DFT results

GeSe (space group Fm3̄m, cubic), fixed SnSe cell | PBE | Poisson's ratio (Voigt–Reuss–Hill average) 0.075 | speed of sound (longitudinal, polycrystalline) 3.539 km/s | v_t (polycrystal) 2.398 km/s | Debye characteristic temperature from elastic data 257.2 K
zincblende GaN | PBEsol | Poisson's ratio (Voigt–Reuss–Hill average) 0.264 | Vickers hardness H_V from an empirical formula 15.96 GPa | speed of sound (longitudinal, polycrystalline) 7.339 km/s | v_t (polycrystal) 4.159 km/s | Debye characteristic temperature from elastic data 612.1 K [observed: Knoop hardness = 1830 kgf/mm² (zincblende); GaN (P63mc): Poisson's ratio = 0.255 (isotropic average of measured elastic constants), longitudinal speed of sound = 7.8 km/s (from the single-crystal elastic constants), transverse speed of sound = 4.44 km/s (from the single-crystal elastic constants); GaN (wurtzite, P63mc): Debye temperature = 600 K]